Computed values

We ran r2SCAN+rVV10 on the point defect Ta(Fe) (12-fold site) in iron aluminum silicide Fe3Al2Si3 (P-1) (1/12 substitution) (remark: doubtful) and found that its calculated widest gap near the Fermi level is 0.267 eV and its calculated gap between filled and empty levels is 0.267 eV. As measured, undoped Fe3Al2Si3 (P-1) has a band gap of 0.18 eV (polycrystal, Arrhenius plot of resistivity).

When the point defect Ag(Pb) (site 2 of 2) in lead cadmium telluride Pb3CdTe4 (Cmmm) (1/12 substitution) is calculated with r²SCAN, the calculated widest gap near the Fermi level is 0.381 eV and the calculated gap between filled and empty levels is 0.000 eV.

We ran GGA-PBEsol on the neutral point defect V(Na) in C2NaO2 (P21/c) (40-atom supercell) and found that its calculated widest gap near the Fermi level is 2.417 eV and its calculated gap between filled and empty levels is 0.000 eV.

When RbLiBr2 (P4/nmm) is calculated with GGA-PBEsol, the calculated widest gap near the Fermi level is 3.851 eV and the calculated gap between filled and empty levels is 3.851 eV.

We ran HISS on the neutral point defect V(Sb) (site 1 of 2) in Al5AsSb4 (Imm2) (50-atom supercell) (remark: doubtful) and found that its calculated widest gap near the Fermi level is 0.561 eV.

We ran HSE on the neutral point defect Sc(Ni) in scandium nickel aluminum oxide ScNiAlO4 (Imma) (28-atom supercell) (remark: not the ground state) and found that its calculated widest gap near the Fermi level is 1.656 eV, its calculated gap between filled and empty levels is 0.000 eV, its net spin moment of the cell is 5 μB and its largest spin moment on one atom is 1.728 μB.

When Bi substituting for Sn in Na2CoSnO4 (P2/m) (1 in 4) is calculated with evGW0@r2SCAN (remark: doubtful), the calculated widest gap near the Fermi level is 1.122 eV.

When the neutral point defect V(Ga) (site 1 of 4) in indium gallium nitride InGa4N5 (Cm) (30-atom supercell) is calculated with GW (G₀W₀@r2SCAN), the calculated widest gap near the Fermi level is 0.730 eV. As measured, InGa4N5 (alloy, P63mc) has a band gap of 2.66 eV (film, 45 nm, band-edge photoluminescence peak).

When the neutral point defect V(Na) in Ba3NaO6Sb (R-3c) (44-atom supercell) is calculated with HSE, the calculated widest gap near the Fermi level is 4.464 eV, the calculated gap between filled and empty levels is 0.000 eV, the net spin moment of the cell is 1 μB and the largest spin moment on one atom is 0.103 μB.

When Sc2AlN3 (Pmmn) is calculated with HSE, the calculated widest gap near the Fermi level is 1.464 eV and the calculated gap between filled and empty levels is 1.464 eV.

When the point defect Se(Cl) in cesium vanadium chloride CsVCl6 (F-43m) (1/24 substitution) is calculated with r²SCAN, the calculated widest gap near the Fermi level is 0.685 eV and the calculated gap between filled and empty levels is 0.000 eV.

When the point defect Fe(Rh) (site 2 of 2) in As2RhSi3 (P1) (1/6 substitution) is calculated with GW (G₀W₀@r2SCAN), the calculated widest gap near the Fermi level is 0.732 eV and the calculated gap between filled and empty levels is 0.732 eV.

We ran RS-DDH on Si substituting for P in K3CaHP2O8 (C2/m) (1 in 8) and found that its calculated widest gap near the Fermi level is 6.014 eV, its net spin moment of the cell is 1 μB and its largest spin moment on one atom is 0.367 μB.

We ran r²SCAN on the indium gallium aluminum phosphide InGaAlP3 (P1) and found that its calculated widest gap near the Fermi level is 1.651 eV and its calculated gap between filled and empty levels is 1.651 eV.

We ran HSE on HInKSb (R3m) and found that its calculated widest gap near the Fermi level is 1.483 eV and its calculated gap between filled and empty levels is 1.483 eV.

When zinc-blende lithium chloride is calculated with DFT-LDA, the calculated widest gap near the Fermi level is 5.621 eV and the calculated gap between filled and empty levels is 5.621 eV. In the lab, LiCl (Fm-3m) shows an optical gap of 8.6 eV (lowest absorption peak).

We ran r²SCAN on a sheet of In2Po5 and found that its calculated widest gap near the Fermi level is 1.181 eV and its calculated gap between filled and empty levels is 1.181 eV.

We ran vdW-DF2 on Ga substituting for Si in orthorhombic BeSiN2 (Pna21) (1 in 16) and found that its calculated widest gap near the Fermi level is 5.629 eV and its calculated gap between filled and empty levels is 0.000 eV.

We ran HSE on the neutral point defect V(As) (next to 1 B) in As5B2Ga3 (Imm2) (50-atom supercell) (remark: doubtful: a hybrid seldom loses a moment, so this one has probably kept a false state from its start) and found that its calculated widest gap near the Fermi level is 0.593 eV, its calculated gap between filled and empty levels is 0.000 eV, its net spin moment of the cell is 0.000 μB and its largest spin moment on one atom is 0.000 μB.

We ran HSE on Cl substituting for Se (site 1 of 2) in YSc2In3Se6 (C2/m) (1 in 18) (remark: doubtful: the cells may differ in a second way, such as a distortion that only some of them made, so their differences needn't come from the stated change) and found that its calculated widest gap near the Fermi level is 1.132 eV.

When the point defect Sn(In) (site 1 of 5) in AlIn5P4Sb2 (P1) (1/20 substitution) is calculated with HSE, the calculated widest gap near the Fermi level is 0.538 eV and the calculated gap between filled and empty levels is 0.000 eV.

When thortveitite-type indium germanate (C2/m) is calculated with MS1, the calculated widest gap near the Fermi level is 2.526 eV and the calculated gap between filled and empty levels is 2.526 eV. As measured, it has a band gap of 4.43 eV.

We ran r²SCAN on the neutral point defect Cd(Sn) in magnesium cadmium tin oxide Mg3CdSn2O8 (Imm2) (28-atom supercell) and found that its calculated widest gap near the Fermi level is 1.929 eV and its calculated gap between filled and empty levels is 0.000 eV.

We ran GGA-PBEsol on the neutral point defect V(Al) (site 5 of 5) in Al5As5GaSb (Pm) (48-atom supercell) and found that its calculated widest gap near the Fermi level is 0.681 eV and its calculated gap between filled and empty levels is 0.000 eV.

When the zirconium titanium tin selenide ZrTiSn2Se8 (P3m1) is calculated with HSE06+D3(BJ), the calculated widest gap near the Fermi level is 0.770 eV and the calculated gap between filled and empty levels is 0.770 eV.

When Li10Ga2SeS7 (P-1) (middle pair) is calculated with DFT-LDA, the calculated widest gap near the Fermi level is 2.625 eV and the calculated gap between filled and empty levels is 2.625 eV.

When Au substituting for Ge in post-perovskite MgGeO3 (Cmcm) (1 in 6) is calculated with HSE, the calculated widest gap near the Fermi level is 1.303 eV, the calculated gap between filled and empty levels is 1.303 eV, the net spin moment of the cell is 1 μB and the largest spin moment on one atom is 0.402 μB. Experimentally, undoped MgGeO3 (Pbca) has an optical gap of 5.68 eV (polycrystal, 295 K, diffuse reflectance).

When the neutral point defect V(O) (site 6 of 8) in aluminum tantalum niobium oxide Al2TaNbO8 (Cm) (36-atom supercell) is calculated with r2SCAN+rVV10, the calculated widest gap near the Fermi level is 2.910 eV and the calculated gap between filled and empty levels is 1.080 eV.

When Al5As4Ga2Sb3 (R3m) is calculated with HSE12, the calculated widest gap near the Fermi level is 0.763 eV and the calculated gap between filled and empty levels is 0.763 eV.

When the point defect Se(I) (3-fold site) in rubidium beryllium iodide RbBeI3 (C2/m) (1/18 substitution) is calculated with HISS, the calculated widest gap near the Fermi level is 2.967 eV, the calculated gap between filled and empty levels is 2.176 eV, the net spin moment of the cell is 1 μB and the largest spin moment on one atom is 0.452 μB.

When the neutral point defect V(Zr) in scandium silver zirconium sulfide ScAgZrS4 (Imma) (28-atom supercell) is calculated with r2SCAN+rVV10, the calculated widest gap near the Fermi level is 0.861 eV and the calculated gap between filled and empty levels is 0.000 eV.

We ran DD-r2SCANH on As2CuMg2O8 (P-1) and found that its calculated widest gap near the Fermi level is 6.170 eV, its calculated gap between filled and empty levels is 6.170 eV and its largest spin moment on one atom is 0.815 μB.